Benchmark for In(TeO3)Cl (P21/c)

Volume
- calculated, HSE06+D3: 16.05 Å³/atom
- calculated, r²SCAN+rVV10: 16.36 Å³/atom
- lab: 16.45 Å³/atom (293 K, diffraction)